Computed values

## rocksalt strontium monosulfide (No. 225)
DFT (PBEsol) results
remark: without LO-TO splitting
ω<sub>max</sub>(Γ): 185 cm^-1
expt.: zone-centre TO phonon 194 cm⁻¹ (NaCl type)

## copper (Cu), under an applied pressure of 1.5 GPa
PW91 results
atomic volume: 11.9 Å³/atom
expt.: Cu (Fm-3m) at ambient pressure: volume 11.79 Å³/atom (293 K, diffraction)

## GaAlBP3 (P3m1)
DFT (PBE) results
electron effective mass m*: 0.41 m0

## Heusler ScCu2In (Fm-3m)
r2SCAN meta-GGA results
calculated energy band gap: 0.00 eV

## tetragonal SiTiN<sub>2</sub> (No. 129)
PET-MAD-S 1.6 (machine-learned potential) results
E<sub>f</sub>: -1.05 eV/atom

## fluorite calcium difluoride
DFT-LDA results
calculated energy band gap: 7.06 eV
expt.: band gap 12.0 eV

## antifluorite Na2Se (Fm-3m), -2% biaxial strain in the (110) plane
DFT (PBEsol) results
atomic volume: 25.3 Å³/atom
expt.: unstrained Na2Se (Fm-3m): volume 26.31 Å³/atom (diffraction)

## CaZn2Sb2 (P-3m1)
DFT (PBE) results
E<sub>f</sub>: -0.45 eV/atom

## cubic beryllium tungstate (BeWO<sub>4</sub>) (No. 216)
PET-OMat-S+D3(BJ) (machine-learned potential) results
bulk modulus B: 84 GPa

## tetragonal Li<sub>2</sub>IBr (No. 123)
DFT (PBEsol) results
remark: doubtful: the cell and its end members may not have kept one structure
mixing enthalpy with respect to Fm-3m LiBr and Fm-3m LiI: 26.30 meV per atom

## tetragonal AlNaSi (No. 129)
DFT (PBEsol) results
density of states within about 0.2 eV of the Fermi energy: 0.140 states/eV per atom
isotropically averaged Drude plasma energy: 1.981 eV
ħω_p,ab: 2.410 eV
ħω_p,c: 0.398 eV
bulk resistivity × MFP, directional mean: 59.00 10⁻¹⁶ Ω m²
basal-plane ρλ: 40.71 10⁻¹⁶ Ω m²

## cubic NbTi<sub>3</sub>H<sub>8</sub> (No. 221)
DFT (PBEsol) results
density: 4.726 g/cm3
mean nearest-neighbour distance: 1.904 Å
lattice constant a: 4.413 Å
average distance d<sub>avg</sub> from Ti to the 8 nearest atoms: 1.901 Å
average distance d<sub>avg</sub> from Nb to the 8 nearest atoms: 1.941 Å